crystal & space group & system & theory & remark & result & experimental value \\
\hline
ScInSnSiO7 & P1 & - & hybrid DFT (HSE06) & - & calculated minimum direct band gap 4.659 eV & - \\
PtRuGeSi & Pm & - & DFT (PBEsol) & - & volumetric mass density 11.25 g/cm3; mean distance to the closest neighbouring atom 2.445 angstrom; a 5.729 angstrom; b-axis lattice constant 3.199 angstrom; unit cell dimension c 6.390 angstrom; lattice angle β of the conventional cell 90.09 deg & - \\
ordered Ge$_{0.75}$Si$_{0.25}$ & #156 & +0.75% biaxial strain in the (0001) plane & DFT (PBEsol) & without LO-TO splitting & highest optical phonon frequency at Γ 390 1/cm & - \\
MnFePdNi & Pmm2 & - & DFT (r2SCAN) & - & DOS near E$_{F}$ (about ±0.2 eV) 0.581 states/eV per atom; ⟨v$_{F}$⟩ 4.614 10⁵ m/s; spin polarisation in the vicinity of the Fermi level -52.99 %; largest on-site spin moment 3.772 Bohr magnetons & - \\
Cu$_{3}$Mg$_{3}$As$_{4}$ & #215 & +3% biaxial strain in the (001) plane, other dimensions held & revPBE+D3(BJ) & - & DOS near E$_{F}$ (about ±0.2 eV) 0.537 states/eV per atom & - \\
PdRuGe$_{2}$ & #4 & +1.2% biaxial strain in the (001) plane & DFT (PBE) & - & mean atomic volume 15.2 Å^3/atom & - \\
dicesium tin hexaiodide & #225 & +1.5% biaxial strain in the (001) plane & PBEsol+D3 & - & mean atomic volume 41.2 Å^3/atom & unstrained Cs2SnI6 (Fm-3m): volume = 43.67 Å³/atom (293 K, diffraction) \\
CoFe$_{3}$Li$_{4}$O$_{8}$ & #166 & +0.5% uniaxial strain along [0001] & DFT (PBEsol) & doubtful & DOS near E$_{F}$ (about ±0.4 eV) 0.487 states/eV per atom & - \\
CaLi$_{4}$B$_{2}$O$_{6}$ & #58 & +3% biaxial strain in the (100) plane & PBEsol+D3(BJ) & - & average electron effective mass 0.60 m_0 & - \\
MgAlPO5 & P21/c & +2.25% shear strain between [010] and [001] & hybrid DFT (HSE06) & - & calculated minimum direct band gap 7.046 eV & - \\
dicobalt arsenide & #129 & on the lattice of Cu2As & DFT (r2SCAN) & - & net magnetization 1.19 μB/atom & - \\
Al$_{7}$Cu$_{3}$Co$_{4}$ & #156 & +0.8% uniaxial strain along [11-20] & DFT (PBE) & - & ⟨ε$_{⊥}$⟩ -0.244 % & - \\
GeSi7C8 & P3m1 & +1% uniaxial strain along [0001] & DFT (r2SCAN) & - & average electron effective mass 0.36 m_0 & - \\
purple plague (gold dialuminide) & - & - & MS2 & - & mean atomic volume 18.1 Å^3/atom & volume = 18.00 Å³/atom (diffraction) \\
ordered Mg$_{0.6}$Zn$_{0.4}$O & #166 & -4.5% biaxial strain in the (0001) plane & DFT (PBE) & - & mean atomic volume 9.2 Å^3/atom & - \\
half-Heusler BiCuMg & - & - & DFT (PBEsol) & without LO-TO splitting & highest optical phonon frequency at Γ 196 1/cm & - \\